{"formula": "RbAgF3", "sg": "Pm-3m", "case": "+0.5% uniaxial strain along [111]", "xc": "r2SCAN", "volume per atom [Å^3/atom]": 16.5, "measured": "unstrained RbAgF3 (I4/mcm): volume = 16.94 Å³/atom (diffraction)"}